Formula & Symmetry & Case & expt. & Functional & Remark & Result \\
\hline
PdCuSn2 & P3m1 & - & - & DFT (PBE) & - & heat of formation -0.3 eV per atom \\
Sr$_{2}$NCl & No. 166 & - & - & HSE06@PBE & - & calculated minimum direct band gap 3.092 eV \\
InTe & R3m & on the lattice of InSe & unstrained InTe (tetragonal TlSe-type, I4/mcm): band gap = 0.4 eV (77 K, scanning tunnelling spectroscopy) & rSCAN & - & calculated E$_{g}$ 0.2 eV \\
lead bismuth niobium oxide Pb$_{2}$BiNbO$_{6}$ & No. 25 & - & - & DFT (PBEsol) & doubtful: it includes the strain energy of another functional's geometry & heat of formation -1.7 eV per atom \\